Calculated properties

HfMoO4 [Cmmm] was studied in r2SCAN, where its lattice constant a equals 6.700 Å, its lattice constant b equals 6.714 Å, its lattice constant c equals 3.210 Å, its density equals 7.784 g/cm³, its mean distance to the nearest neighbour equals 2.039 Å and its shortest distance between two atoms equals 2.023 Å. P_{As} in rhombohedral As₂PtRb₄ [R3̄m] (1/8 substitution) was studied in r2SCAN, where its lattice constant a equals 5.863 Å, its lattice constant c equals 28.10 Å, its mean distance from the doped site to its nearest neighbour equals 2.220 Å and its change in volume per atom equals -0.669 %. Within r2SCAN, monoclinic O₆Pb₂SbY [C2/m] is found to have a lattice constant a of 10.04 Å, a lattice constant b of 5.853 Å and a lattice constant c of 5.954 Å. Within PBEsol, Rh_{Sn} in tetragonal tin(IV) sulfide (SnS₂) [I4₁/amd] (1/8 substitution) is found to have a lattice constant a of 7.269 Å, a lattice constant c of 10.29 Å, a mean distance from the doped site to its 6 nearest neighbours of 2.357 Å and a change in volume per atom of -2.080 %. Within r2SCAN, Al substituting for In in CuInTe2 [I-42d] (1 in 8) is found to have a lattice constant a of 6.213 Å, a lattice constant c of 12.41 Å, a mean distance from the doped site to its 4 nearest neighbours of 2.668 Å and a change in volume per atom of -1.227 %. Within PBEsol, LaInAl [P-6m2] is found to have a lattice constant a of 4.761 Å, a lattice constant c of 3.855 Å, a density of 6.159 g/cm³, a mean distance to the nearest neighbour of 2.952 Å and a shortest distance between two atoms of 2.749 Å. tetragonal Ba₄PSn [P4/mmm] was studied in r2SCAN, where its lattice constant a equals 5.682 Å, its lattice constant c equals 8.036 Å, its density equals 4.473 g/cm³, its mean distance to the nearest neighbour equals 3.426 Å and its shortest distance between two atoms equals 3.399 Å. Within r2SCAN, Zn_{In} (8-fold site) in tetragonal In₄La₃Y [P4/mmm] (1/16 substitution) is found to have a lattice constant a of 3.881 Å, a lattice constant c of 15.70 Å, a mean distance from the doped site to its 8 nearest neighbours of 3.345 Å and a change in volume per atom of -0.873 %. Within PBEsol, a (100) film of nickel disulfide (NiS₂) (around 9 Å in thickness) is found to have a lattice constant a of 3.477 Å, a lattice constant b of 5.496 Å, a mean distance to the nearest neighbour of 2.125 Å and a height between the outermost atoms of 8.345 Å. Within r2SCAN, Sb_{P} (site 1 of 3) in rhombohedral AlAs₂B₄P₃ [R3m] (1/12 substitution) is found to have a lattice constant a of 3.424 Å, a lattice constant c of 42.64 Å, a mean distance from the doped site to its 4 nearest neighbours of 2.217 Å and a change in volume per atom of 2.233 %. Within r2SCAN, ScAl2N3 [Cm] is found to have a lattice constant a of 11.67 Å, a lattice constant b of 3.238 Å, a lattice constant c of 7.621 Å and a β of the conventional cell of 103.1 °. triclinic C₄MoTa₄V [P1̄] was studied in r2SCAN, where its lattice constant a equals 3.101 Å, its lattice constant b equals 5.378 Å and its lattice constant c equals 7.510 Å. Al_{In} in orthorhombic In₂MgSr₈ [Immm] (1/6 substitution) was studied in r2SCAN, where its lattice constant a equals 5.750 Å, its lattice constant b equals 9.734 Å, its lattice constant c equals 16.41 Å, its mean distance from the doped site to its 10 nearest neighbours equals 3.664 Å and its change in volume per atom equals -0.398 %. Hf substituting for Cd in chalcopyrite CdSiAs2 [I-42d] (1 in 10) was studied in r2SCAN, where its lattice constant a equals 5.919 Å, its lattice constant c equals 10.97 Å, its mean distance from the doped site to its 4 nearest neighbours equals 2.614 Å and its change in volume per atom equals 0.300 %. rhombohedral Ba₈Pt₃Rh [R3̄m] was studied in r2SCAN, where its lattice constant a equals 9.160 Å and its lattice constant c equals 22.35 Å. Cl_{N} in pyrite-type GeN₂ (6.25% Cl doping) was studied in HSE06, where its lattice constant a equals 4.759 Å, its mean distance from the doped site to its nearest neighbour equals 2.160 Å and its change in volume per atom equals 6.752 %. orthorhombic silicon disulfide was studied in r2SCAN+rVV10, where its lattice constant a equals 5.529 Å, its lattice constant b equals 9.558 Å and its lattice constant c equals 5.524 Å. In experiments on it, a = 5.564 Å (structure determination, on the paper's own axes). Within r2SCAN, Ca substituting for Cu in stannite Cu2CdSnSe4 [I-42m] (1 in 8) is found to have a lattice constant a of 5.922 Å, a lattice constant c of 11.68 Å, a mean distance from the doped site to its 4 nearest neighbours of 2.788 Å and a change in volume per atom of 4.280 %. La_{Sr} in rhombohedral AuFeO₆Sr₂ [R3̄] (1/6 substitution) was studied in r2SCAN (remark: not the ground state), where its lattice constant a equals 5.643 Å, its lattice constant c equals 13.49 Å, its mean distance from the doped site to its 9 nearest neighbours equals 2.627 Å and its change in volume per atom equals 0.849 %. rhombohedral CN₇Ti₇V [R3m] was studied in r2SCAN, where its lattice constant a equals 2.991 Å and its lattice constant c equals 58.52 Å. Mg_{Mn} in orthorhombic Co₃FeMnNi₃ [Pmmm] (1/4 substitution) was studied in r2SCAN, where its lattice constant a equals 3.437 Å, its lattice constant b equals 3.655 Å, its lattice constant c equals 7.165 Å, its mean distance from the doped site to its 12 nearest neighbours equals 2.573 Å and its change in volume per atom equals 0.569 %. Within r2SCAN, Ga_{Si} (site 1 of 2) in monoclinic C₂SiTa [Cm] (1/12 substitution) is found to have a lattice constant a of 11.07 Å, a lattice constant b of 3.270 Å, a lattice constant c of 6.141 Å, a mean distance from the doped site to its 4 nearest neighbours of 2.041 Å and a change in volume per atom of 0.778 %. Within r2SCAN, cubic Ni₄PdTi [F4̄3m] is found to have a lattice constant a of 6.592 Å. Within r2SCAN, rhombohedral CdMgSeTe [R3m] is found to have a lattice constant a of 4.429 Å and a lattice constant c of 21.76 Å. Within r2SCAN, Pd_{Al} in 211 MAX phase AlCNb₂ (1/8 substitution) is found to have a lattice constant a of 3.112 Å, a lattice constant c of 13.95 Å, a mean distance from the doped site to its 12 nearest neighbours of 3.001 Å and a change in volume per atom of 0.426 %. tetragonal Cu₂Pd₃W [P4/mmm] was studied in r2SCAN, where its lattice constant a equals 2.765 Å and its lattice constant c equals 10.86 Å. SrIr2Zn [R-3m] was studied in PBEsol, where its lattice constant a equals 4.396 Å and its lattice constant c equals 16.06 Å. Within r2SCAN, Ag_{Ni} in orthorhombic Al₄NiRu₃ [Pmmm] (1/4 substitution) is found to have a lattice constant a of 3.030 Å, a lattice constant b of 4.149 Å, a lattice constant c of 8.351 Å, a mean distance from the doped site to its 14 nearest neighbours of 2.778 Å and a change in volume per atom of 1.575 %. Within r2SCAN, Sn substituting for Ga (next to 4 Sb) in Ga5PSb4 [I-4] (1 in 20) is found to have a lattice constant a of 9.529 Å, a lattice constant c of 6.036 Å, a mean distance from the doped site to its 4 nearest neighbours of 2.812 Å and a change in volume per atom of 2.201 %. Within r2SCAN, B11 AuTi [P4/nmm] is found to have a lattice constant a of 3.326 Å and a lattice constant c of 6.086 Å. Experimentally, AuTi (P4/nmm) has a = 3.33 Å (TiCu type (B11), room-temperature phase). orthorhombic As₂BGa [Fmm2] was studied in r2SCAN, where its lattice constant a equals 7.405 Å, its lattice constant b equals 14.86 Å and its lattice constant c equals 10.38 Å. Within PBEsol, Pb substituting for Ge in inverse Heusler Mn2CoGe [F-43m] (1 in 8) (remark: doubtful) is found to have a lattice constant a of 5.697 Å, a mean distance from the doped site to its 8 nearest neighbours of 2.589 Å and a change in volume per atom of 2.639 %.